DFT results

When tetragonal Mn2B [I4/mcm] is calculated with AM05, the ΔH<sub>f</sub> is -0.52 eV per atom. In experiments on it, the formation enthalpy is -91.6 kJ/mol (tetragonal, 298 K).
When GdFeO3 [Pnma] is calculated with RPBE, the Gd spin moment is 6.80 Bohr magnetons and the Fe spin moment is 3.61 Bohr magnetons.
When PbCrO4 [P21/c] is calculated with DFT-PBEsol, the average volume per atom is 14.5 Å³ per atom. Experimentally, PbCrO4 (P21/c) has a volume of 14.67 Å³/atom (diffraction).
When cesium antimony iodide (Cs<sub>3</sub>Sb<sub>2</sub>I<sub>9</sub>) [No. 164] is calculated with rev-vdW-DF2, the theoretical minimum direct band gap is 1.39 eV.
When SrCu2O2 [I41/amd] is calculated with r2SCANh, the cell parameter a is 5.450 angstrom and the c is 9.796 angstrom. Experiment gives SrCu2O2 (I41/amd) a = 5.48, c = 9.82 Å.
When β-ferrous selenide [No. 129] is calculated with rVV10, the longitudinal wave velocity v<sub>l</sub> is 3.06 km/s, the transverse acoustic velocity is 1.88 km/s and the Debye characteristic temperature is 218 K. In the lab, FeSe (P4/nmm) shows a Debye temperature of 223 K (in the orthorhombic phase below about 90 K, from the low-temperature heat capacity, on a single crystal).
When KEuGeS<sub>4</sub> [No. 4] is calculated with AM05, the magnetization M is 0.86 μ_B/atom.
When AgCd<sub>2</sub>GaS<sub>4</sub> [No. 31] (on the r2SCAN structure) is calculated with evGW0, the theoretical minimum direct band gap is 2.58 eV. In experiments on AgCd2GaS4 (Pmn21), the band gap is 2.15 eV (300 K).
We ran TASK on Pb<sub>2</sub>V<sub>2</sub>O<sub>5</sub>(SeO<sub>3</sub>)<sub>2</sub> [No. 2] (on the r2SCAN structure) and found that its theoretical minimum direct band gap is 2.96 eV.
When CeNiC<sub>2</sub> [No. 38] is calculated with PBE+D3 (remark: in its own antiferromagnetic order), the magnetization M is 0.00 μ_B/atom.
We ran SCAN on foordite (tin niobate) and found that its ΔH<sub>f</sub> is -2.60 eV per atom.
We ran PBEsol-1/2 on Bi<sub>3</sub>(TeO<sub>6</sub>)(BO<sub>3</sub>) [No. 173] (on the r2SCAN structure) and found that its theoretical minimum direct band gap is 4.38 eV.